Calculated properties

Within PET-OMAD-S+D3(BJ) (machine-learned potential), C18H12Br4 in P-1 (-1.2% isotropic strain within the (001) plane) is found to have an elastic strain energy of 0.235 meV/atom and an average in-plane stress (tensile positive) of -0.271 GPa. KIn2TiCl6 in R3 was studied in DFT (PBEsol), where its cell volume per atom equals 28.8 Å³ per atom. Nb4Ru5Pt in C2/m was studied in PET-MAD-S 1.6 (machine-learned potential), where its bulk modulus B_0 equals 217 GPa. LaLuTa2N4O2 in Fmm2 was studied in HSE06 hybrid DFT, where its theoretical band-gap energy equals 1.95 eV. wolframite-type magnesium tungstate in P2/c (+0.5% isotropic strain within the (001) plane) was studied in HSE06 hybrid DFT, where its cell volume per atom equals 11.0 Å³ per atom. Experimentally, unstrained MgWO4 (P2/c) has a volume of 10.98 Å³/atom (diffraction). ordered Cd0.4Hg0.4Zn0.2Se in I-4m2 (+2% [001] uniaxial strain) was studied in DFT (PBEsol), where its elastic strain energy equals 0.875 meV/atom and its σ_uniaxial (tensile > 0) equals 0.569 GPa. Within WC, BaYSb in I4/mmm (keeping the BaYBi lattice) is found to have an electronic density of states near the Fermi level (within about 0.2 eV) of 1.305 states/eV per atom. cubic calcium titanate in Pm-3m was studied in WC, where its formation enthalpy equals -3.20 eV/atom. Experiment gives CaTiO3 (perovskite, Pnma) a formation enthalpy of -1660.8 kJ/mol, or -3.4426 eV/atom (298 K). CrCo2PdN in P4/mmm was studied in r2SCAN meta-GGA, where its cell volume per atom equals 11.3 Å³ per atom. HgSnSeTe in P63mc (at a pressure of 4.5 GPa) was studied in LAK (remark: doubtful: so small a gap may close between the k-points), where its lowest photon energy hν with α ≥ 10 μm⁻¹ equals 1.556 eV, its 589 nm reflectivity equals 39.63 %, its refractive index at a wavelength of 589 nm equals 3.810, its extinction coefficient at 589 nm equals 1.452, its refractive index at a wavelength of 193 nm equals 1.632 and its extinction coefficient at 193 nm equals 2.165. AlGaO3 in C2/c (+0.8% isotropic strain within the (001) plane) was studied in HSE06 hybrid DFT, where its theoretical band-gap energy equals 4.82 eV. As measured, AlGaO3 (alloy, R-3c) has a band gap of 6.45 eV (film, XPS energy-loss onset). Within DFT-LDA, Ta2WGe2 in P4/mbm (+3% (001) biaxial strain, out-of-plane dimension fixed) is found to have an electronic density of states near the Fermi level (within about 0.2 eV) of 0.599 states/eV per atom, an elastic strain energy of 43.05 meV/atom and an average in-plane stress (tensile positive) of 13.62 GPa. Within r2SCAN meta-GGA, C6H16I2N2Pd in C2/c (at 3 GPa) is found to have a theoretical band-gap energy of 1.90 eV. Within r2SCAN meta-GGA, Ba2SrRuO6 in R-3 is found to have an electronic density of states near the Fermi level (within about 0.2 eV) of 0.533 states/eV per atom, a degree of spin polarisation around E_F of 100 % and a largest local spin magnetic moment μ_spin of 1.435 μ_B. Zr2FeNi9 in P4/mmm was studied in DFT (PBEsol), where its electronic density of states near the Fermi level (within about 0.4 eV) equals 0.529 states/eV per atom, its degree of spin polarisation around E_F equals -22.79 % and its largest local spin magnetic moment μ_spin equals 3.051 μ_B. Y2STeH2 in P-3m1 was studied in DFT (PBEsol) (remark: doubtful), where its effective mass of electrons equals 0.26 m₀. Be3CdS4 in P-43m was studied in r2SCAN meta-GGA, where its bulk modulus B_0 equals 86 GPa. PdO2F2 in P-1 (+0.8% isotropic strain within the (100) plane) was studied in r2SCAN+D3(BJ), where its effective mass of electrons equals 2.08 m₀. PbZrF6 in Cmme was studied in HSE06 hybrid DFT, where its theoretical smallest valence-to-conduction band gap at the same k-point equals 6.614 eV and its median energy of optical excitations equals 10.62 eV. Within SevenNet-0+D3(BJ) (machine-learned potential), lithium lutetium fluoride in P2/c is found to have a VRH shear modulus G of 20.12 GPa, a Young's modulus (Voigt–Reuss–Hill average) of 56.21 GPa, a total energy with respect to the I41/a structure of 21.76 meV/atom, a Voigt-Reuss-Hill Poisson ratio ν_VRH of 0.397, an aggregate compressional wave velocity V_P of 4.313 km/s and a polycrystalline shear wave velocity of 1.782 km/s. Within DFT (PBEsol), rubidium dibromoiodide in R-3m (+1.2% [0001] uniaxial strain) is found to have an effective mass of electrons of 0.77 m₀. Within rev-vdW-DF2, HfWVTe6 in P3m1 is found to have a net magnetization of 0.14 μB/atom. LaRuCoSi2 in I-4m2 was studied in PET-OMat-S (machine-learned potential), where its bulk modulus B_0 equals 121 GPa. Na4BaAs2 in R-3m was studied in SevenNet-l3i5 (machine-learned potential) (remark: without LO-TO splitting), where its highest Γ-point phonon frequency equals 192 cm^-1. ordered CoS0.25Se0.75 in Pmn21 was studied in PET-OMat-S (machine-learned potential), where its formation enthalpy equals -0.23 eV/atom. lead zirconate in R-3c (applied [1-100]–[0001] shear of +4.5%) was studied in TASK, where its lowest photon energy hν with α ≥ 10 μm⁻¹ equals 4.805 eV, its 589 nm reflectivity equals 15.44 %, its refractive index at a wavelength of 589 nm equals 2.295, its extinction coefficient at 589 nm equals 0.000, its refractive index at a wavelength of 193 nm equals 2.885 and its extinction coefficient at 193 nm equals 1.464. When unstrained PbZrO3 (Pbam) is measured, the refractive index is 2.16 (at 589 nm, least principal value). Within DFT (PBEsol), Ta5W3 in Im-3m is found to have a formation enthalpy of -0.06 eV/atom. Within r2SCAN meta-GGA, CaMgSb in I4/mmm (-1% [001] uniaxial strain) is found to have an electronic density of states near the Fermi level (within about 0.2 eV) of 0.207 states/eV per atom, an elastic strain energy of 0.840 meV/atom and a σ_uniaxial (tensile > 0) of -0.972 GPa. MgNa2SnS4 in I-4 was studied in DFT (PBEsol), where its formation enthalpy equals -0.99 eV/atom. Within HSE12, 3R-molybdenum diselenide is found to have a theoretical smallest valence-to-conduction band gap at the same k-point of 2.190 eV. As measured, MoSe2 (P63/mmc) has a smallest direct gap of 1.57 eV (300 K, A exciton transition energy, exciton binding not added). Within r2SCAN meta-GGA, Ti3Nb2C4 in C2/m is found to have a shortest center-to-vertex distance in the Nb coordination polyhedron of 2.126 Å and a maximum distance from Nb to its first-shell neighbors of 2.237 Å. Ca2CPNIBr in Pm was studied in vdW-DF-C09 (remark: doubtful), where its effective mass of electrons equals 1.57 m₀.